Q: What does PET-MAD-S 1.6+D3(BJ) (machine-learned potential) give for SbPS (space group P1)?
A: The volume is 26.5 Å3/atom.

Task: estimate the GGA-PBEsol result for RbMgSbI6 (space group P312) (at 2 GPa).
Answer: volume 38.8 Å3/atom

Q: What does rev-vdW-DF2 give for strontium indium oxide (Sr₃InO) (space group Pm-3m) (+2% biaxial strain in the (001) plane)?
A: The volume is 28.4 Å3/atom.

Q: What does BEEF-vdW give for Ti₈Mo₂NiPt intermetallic (space group I4/mmm)?
A: The volume is 15.9 Å3/atom.

Q: What does HSE give for CdSrMgMoO₆ (space group F-43m)?
A: The volume is 11.9 Å3/atom.

When unstrained CuGeO3 (Pmma) is measured, the volume is 11.95 Å³/atom (diffraction).
Task: estimate the r2SCAN+D3(BJ) result for orthorhombic copper metagermanate (+0.5% biaxial strain in the (001) plane) (remark: not the ground state).
Answer: volume 11.8 Å3/atom

Experimentally, unstrained AlN (P63mc) has a volume of 10.43 Å³/atom (diffraction).
Q: What does r²SCAN give for AlN (space group Fm-3m) (-3.6% biaxial strain in the (001) plane)?
A: The volume is 7.9 Å3/atom.

Q: What does PET-OMat-S (machine-learned potential) give for CdB₂GeO₆ (space group R-3)?
A: The volume is 10.1 Å3/atom.

Task: estimate the mBEEF result for Ta₂NbWRu₂ intermetallic (space group Cmmm).
Answer: volume 15.7 Å3/atom

Q: What does r2SCAN+D3(BJ) give for AlAsSiSe (space group P3m1)?
A: The volume is 23.9 Å3/atom.

Task: estimate the WC result for dicesium selenide (space group Fm-3m).
Answer: volume 47.0 Å3/atom

Q: What does HSE give for Zr₄PdAu intermetallic (space group P4/mmm)?
A: The volume is 20.5 Å3/atom.

Q: What does GGA-PBEsol give for CsRb2Na3As2 (space group R-3m)?
A: The volume is 37.0 Å3/atom.

Task: estimate the PBE0 result for KNaMg2As2 (space group P4mm).
Answer: volume 25.1 Å3/atom

Task: estimate the HSE result for Sc4HfTiIn6 (space group I4/mmm) (remark: doubtful).
Answer: volume 21.7 Å3/atom

Q: What does HSE give for Si5CGe4 (space group I-4m2)?
A: The volume is 18.7 Å3/atom.

Experiment gives NiPbF6 (R-3) a volume of 13.71 Å³/atom (diffraction).
Task: estimate the GGA-PBEsol result for nickel lead fluoride (NiPbF₆) (space group R-3).
Answer: volume 13.6 Å3/atom

Q: What does GGA-PBEsol give for B₄P₂AsSb (space group R3m)?
A: The volume is 13.6 Å3/atom.

As measured, CaB2O4 (Pccn) has a volume of 10.35 Å³/atom (diffraction).
Task: estimate the r²SCAN result for CaB2O4 (space group Cccm).
Answer: volume 9.6 Å3/atom

Task: estimate the r²SCAN result for MgRuGa intermetallic (space group Pmmm) (+2.4% biaxial strain in the (100) plane).
Answer: volume 18.5 Å3/atom

Task: estimate the r²SCAN result for Ga₂TeS₅ (space group P1) (remark: doubtful: two programs disagree under PBEsol).
Answer: volume 26.5 Å3/atom

Q: What does GGA-PBEsol give for WPd₃In₂ intermetallic (space group P4/mmm)?
A: The volume is 16.3 Å3/atom.

Q: What does r²SCAN give for MgIr₂Ga intermetallic (space group Fm-3m)?
A: The volume is 14.0 Å3/atom.

Task: estimate the sX-LDA result for CsHI₂ (space group I4/mcm).
Answer: volume 38.4 Å3/atom

Q: What does HISS give for magnesium beryllium mercury sulfide (MgBeHg₂S₄) (space group I-42m)?
A: The volume is 21.4 Å3/atom.

Task: estimate the MACE-MPA-0 (machine-learned potential) result for lanthanum osmium hydride (LaOsH₆) (space group R-3m) (remark: doubtful: it relaxed to a cell whose proportions differ from the given one's by over 8%).
Answer: volume 9.1 Å3/atom

Q: What does GGA-PBEsol give for KCuCl2 (space group I-42d)?
A: The volume is 23.3 Å3/atom.

When BaSnS2 (P21/c) is measured, the volume is 28.57 Å³/atom (diffraction).
Task: estimate the HSE result for BaSnS2 (space group Pm).
Answer: volume 28.3 Å3/atom

Task: estimate the r2SCAN+rVV10 result for ZnCd4S2Se3 (space group R3m) (+2% biaxial strain in the (0001) plane).
Answer: volume 26.4 Å3/atom

Task: estimate the OFR2 result for tantalum germanide (TaGe) (space group Fdd2).
Answer: volume 17.6 Å3/atom

Q: What does OFR2 give for V₅Mo₂ intermetallic (space group I4/mmm)?
A: The volume is 13.7 Å3/atom.

Q: What does rVV10 give for molybdenum(IV) selenide (space group P-6m2)?
A: The volume is 23.1 Å3/atom.